First-principles data

Measurements on SiC (F-43m) find a volume of 10.35 Å³/atom (diffraction). When 3C-SiC (space group F-43m) is calculated with r²SCAN, the volume is 10 Å³/atom.
When Li2NiMnTi2O8 (space group #12) is calculated with r²SCAN+U, the mass that the first step gives off as O2 is 3.2 %.